KLiHgS2 in P3m1
functional: DFT (r2SCAN)
theoretical lowest direct bandgap: 1.10 eV

Rb2BeSe2 in Ibam
functional: r²SCAN+rVV10
low-frequency dielectric constant: 7

Sr2(S2O7)(SO4) in P1
functional: r²SCAN+rVV10
calculated density: 3.25 g/cc
E_hull (compound itself excluded from the hull): 33 meV per atom
E_coh per atom: 4.92 eV per atom

CdI2-type tin diselenide
functional: r²SCAN+rVV10, averaged at 300 K
direction-averaged hole mass: 0.88 m_0

TiRuP in P-62m
functional: DFT (PBEsol)
electrical resistivity due to phonon scattering at 300 K along the least resistive direction: 106.50 uOhm cm
resistivity anisotropy ρ_max/ρ_min: 4.04
phonon-limited electrical resistivity at 77 K from the Ziman formula: 35.52 uOhm cm
phonon-limited TCR at 300 K: 0.36 % per K
Drude relaxation time at 300 K: 3.0 fs
plasma frequency (PBEsol): 2.79 eV

Sr2ZnP2 in Pmmn
functional: DFT (r2SCAN)
atomic volume: 25 Å³/atom

TlI-type thallium bromide
functional: hybrid DFT (HSE06)
theoretical lowest direct bandgap: 2.74 eV
experiment: TlBr (CsCl structure, Pm-3m): smallest direct gap 3.02 eV (4.2 K, X6+ to X6-)

KMn2AuAs2 in I4mm
functional: r²SCAN+rVV10
atomic volume: 24 Å³/atom

Na2TeI2Cl4 in Pnnm
functional: hybrid DFT (HSE06)
theoretical lowest direct bandgap: 2.09 eV

thallium hexachlorostannate in Fm-3m
functional: r²SCAN+rVV10, averaged at 300 K
direction-averaged hole mass: 1.53 m_0

ScTiN2 in R-3m
functional: anisotropic Eliashberg theory in PBEsol
superconducting transition temperature from anisotropic Eliashberg theory: 1.4 K

LiNi3Ge in R3m
functional: the learned potential PET-OMATPES, at its own relaxed structure and not DFT's
average atomic volume at the MLIP-relaxed geometry: 10.94 Å³/atom
ML-potential formation energy at its own relaxed geometry: -0.216 eV per atom
energy above the hull after geometry optimization with a machine-learning force field alone: 54 meV per atom

Li2SnSiS4 in Cm
functional: DFT (PBEsol)
atomic volume: 20 Å³/atom

Na8Ni3Ga4 in P4/nmm
functional: r²SCAN+rVV10
atomic volume: 26 Å³/atom

AcThBiTe in P4/mmm
functional: DFT (r2SCAN)
atomic volume: 36 Å³/atom

TlBiF4 in C2/m
functional: hybrid DFT (HSE06)
theoretical energy band gap: 4.5 eV

SrPt3B2 in P6/mmm
functional: r²SCAN, for the best-conducting or the mean polarisation
lowest plasmon excitation energy (polarization-averaged or polarized along the best-conducting direction): 3.66 eV

zinc-blende ZnPo
functional: hybrid DFT (HSE06)
theoretical lowest direct bandgap: 0.54 eV

CaYAlO4 in I4mm
functional: DD-r²SCANH with spin-orbit coupling
energy by which the lowest direct gap exceeds the band gap with the DD-r2SCANH functional: 0.61 eV

K2PtP in Cmcm
functional: r²SCAN+rVV10
atomic volume: 25 Å³/atom

L21 Pd2ZrIn
functional: PBEsol, harmonic
lowest zone-centre optic phonon wavenumber calculated with PBEsol (negative when imaginary): 77 cm⁻¹
PBEsol wavenumber of the highest mode at q = 0 with no LO-TO correction: 168 cm⁻¹
minimum phonon wavenumber over wave vectors that double the unit cell (DFT-PBEsol, negative when imaginary): 43 cm⁻¹
ω of the most unstable phonon (PBEsol, imaginary given as negative, 0 if none): 0 cm⁻¹
ω_max (PBEsol phonons): 188 cm⁻¹
average phonon frequency (PBEsol): 116 cm⁻¹

SrPbTi2O6 in Imm2
functional: DFT (r2SCAN)
atomic volume: 12 Å³/atom

MoPt2-type VPt2 in Immm
functional: phonons alone in PBEsol, at 300 K
electron mean free path λ (300 K): 7.5 nm

ThGeSe in I4/mmm
functional: r²SCAN+rVV10
calculated density: 8.86 g/cc
E_hull (compound itself excluded from the hull): -106 meV per atom
E_coh per atom: 5.84 eV per atom
N(EF): 0.17 per eV per atom
experiment: ThGeSe (P4/nmm): density 8.91 g/cm³ (from X-ray cell)

Zr2Ni12P7 in P-6
functional: DFT (r2SCAN)
atomic volume: 12 Å³/atom
experiment: volume 11.93 Å³/atom (diffraction)

HfCuSi2 in P4/nmm
functional: r²SCAN+rVV10
ΔHf: -0.5 eV per atom

zavaritskite (bismuth oxyfluoride)
functional: DFT (r2SCAN)
high-frequency dielectric constant: 4.58

TlAuS2 in I-42d
functional: DFT (r2SCAN)
atomic volume: 26 Å³/atom

In13N3 in P3m1
functional: r²SCAN+rVV10
net transport spin polarization along the majority-spin direction: 0.0 %
rms Fermi velocity: 10.34 10⁵ m/s
ωp,min over all directions: 1.88 eV
ρλ product: 18.1 10⁻¹⁶ Ω m²
minimum ρλ over the transport axes: 12.7 10⁻¹⁶ Ω m²
ρ0λ along the worst transport axis: 119.4 10⁻¹⁶ Ω m²

MgAl2P2 in P63/mmc
functional: DFT (r2SCAN)
atomic volume: 19 Å³/atom

Hf2ZrHgB4 in P-6m2
functional: DFT (r2SCAN)
magnetic moment per atom: 0.0 μB/atom

Na2Hf2Sb2O in I4/mmm
functional: DFT (r2SCAN)
calculated density: 6.95 g/cc
E_coh per atom: 4.51 eV per atom
N(EF): 0.415 per eV per atom